Calculated properties

- Pb<sub>2</sub>SnS<sub>3</sub>, (100) thin film, about 8 Å thick ({110} on the underlying cubic axes): hybrid DFT (HSE06) calculated minimum direct band gap 1.736 eV
- Pb<sub>3</sub>SeTe<sub>2</sub> in P4/nmm, No. 129, (100) surface plane, 11.3 Å film: hybrid DFT (HSE06) calculated minimum direct band gap 1.173 eV
- Cs<sub>2</sub>ThCl<sub>6</sub> in Fm-3m, No. 225: HSEsol calculated minimum direct band gap 6.507 eV
- ZrNbNO<sub>3</sub> in P2<sub>1</sub>, No. 4: HISS calculated minimum direct band gap 4.597 eV, hole conductivity effective mass (directional harmonic mean) 1.560 m_0
- B-Ta<sub>2</sub>O<sub>5</sub>, (110) surface plane, 9.1 Å film: rMGGAC calculated minimum direct band gap 3.629 eV [expt.: bulk Ta2O5 (Amm2): band gap = 4.0 eV (powder, diffuse reflectance)]
- ordered Ge<sub>0.5</sub>Si<sub>0.5</sub>O<sub>2</sub> in Cmmm, No. 65: GW (G₀W₀@r2SCAN) calculated minimum direct band gap 6.134 eV
- PbSnSSe in R3m, No. 160, (11-20) surface plane, 8.4 Å film: hybrid DFT (HSE06) (remark: doubtful: the cells may differ in a second way, such as a distortion that only some of them made, so their differences needn't come from the stated change) calculated minimum direct band gap 1.558 eV
- RaMg<sub>2</sub>S<sub>3</sub> in Immm, No. 71, (010) surface plane, 13.0 Å film: hybrid DFT (HSE06) calculated minimum direct band gap 3.091 eV
- RbPbTlBr<sub>6</sub> in P312, No. 149, (11-20) surface plane, 3.8 Å film: hybrid DFT (HSE06) calculated minimum direct band gap 3.146 eV
- Tl<sub>4</sub>InBr<sub>5</sub> in I4/m, No. 87, (100) surface plane, 10.3 Å film: HSE12s+SOC calculated minimum direct band gap 2.855 eV
- Mg2HgZn2Se5 in R3m, (11-20) surface, 6.2 Å film: DFT (PBEsol) calculated minimum direct band gap 1.737 eV
- Bi<sub>5</sub>SbS<sub>3</sub>Te<sub>6</sub> in Cm, No. 8, atomically thin sheet, 2 layers: HSE06+D3(BJ) calculated minimum direct band gap 0.734 eV, hole conductivity effective mass (directional harmonic mean) 0.806 m_0
- Zr<sub>2</sub>Sn<sub>3</sub>S<sub>5</sub>Se<sub>5</sub> in Cm, No. 8: HSE06+D3(BJ) calculated minimum direct band gap 1.253 eV
- CdInSbSe, (11-20) film, about 9 Å thick (on the ordered crystal's own axes), with Bi for the outermost Sb: DFT (PBEsol) calculated minimum direct band gap 1.028 eV
- YScSb2, (001) film, about 8 Å thick ({110} on the underlying cubic axes), with As for the outermost Sb: DFT (r2SCAN) calculated minimum direct band gap 0.770 eV
- SrPo in Fm-3m, No. 225, (001) surface plane, 13.5 Å film: hybrid DFT (HSE06) calculated minimum direct band gap 2.427 eV
- alpha-PbO<sub>2</sub> in Pbcn, No. 60, (010) surface plane, 8.9 Å film: hybrid DFT (HSE06) calculated minimum direct band gap 1.381 eV
- MgCN<sub>2</sub> in R-3m, No. 166, (11-20) surface plane, 4.9 Å film: MGGAC calculated minimum direct band gap 4.056 eV
- GeS in P6<sub>3</sub>mc, No. 186, atomically thin sheet, 2 layers: v2-sregTM calculated minimum direct band gap 1.897 eV [expt.: bulk GeS (Pnma): smallest direct gap = 1.59 eV (single crystal, 295 K, photoreflectance)]
- GeSiN2O in Cc, (010) surface, 11.3 Å film: hybrid DFT (HSE06) calculated minimum direct band gap 4.014 eV
- CaSn<sub>2</sub>Te<sub>3</sub> in Immm, No. 71, (001) surface plane, 13.4 Å film: HSE03 calculated minimum direct band gap 0.609 eV
- ordered Si<sub>0.5</sub>Sn<sub>0.5</sub> in C2, No. 5: hybrid DFT (HSE06) calculated minimum direct band gap 1.304 eV
- SbSeCl in C2/m, No. 12, atomically thin sheet, 4 layers: HSE06+D3 calculated minimum direct band gap 1.759 eV
- Ga2PSb in Cm, (010) surface, 4.1 Å film: hybrid DFT (HSE06) calculated minimum direct band gap 2.255 eV
- MgSi<sub>2</sub>O<sub>5</sub> in Cmcm, No. 63, (001) surface plane, 14.4 Å film: hybrid DFT (HSE06) calculated minimum direct band gap 5.324 eV
- Mg<sub>2</sub>CdZn<sub>2</sub>Se<sub>5</sub> in Imm2, No. 44, (100) surface plane, 8.2 Å film: hybrid DFT (HSE06) calculated minimum direct band gap 3.038 eV
- CsClF in I4/mmm, No. 139, (110) surface plane, 9.0 Å film: HISS calculated minimum direct band gap 5.851 eV
- HfS<sub>2</sub>Cl<sub>2</sub> in C2/m, No. 12, atomically thin sheet, 2 layers: MS2 calculated minimum direct band gap 2.007 eV
- Al<sub>5</sub>PAsSb<sub>3</sub> in R3m, No. 160: HSE12 calculated minimum direct band gap 1.272 eV
- ordered Ge<sub>0.25</sub>Si<sub>0.75</sub> in Pmmn, No. 59, (001) surface plane, 21.9 Å film, hydrogen-capped: DFT (LDA) (remark: doubtful: the cell isn't fully relaxed) calculated minimum direct band gap 0.630 eV
- Ca2SF2 in P-3m1: DFT (r2SCAN) calculated minimum direct band gap 4.053 eV
- Sc4O5 in I4/m, (001) surface, 4.3 Å film: hybrid DFT (HSE06) calculated minimum direct band gap 0.495 eV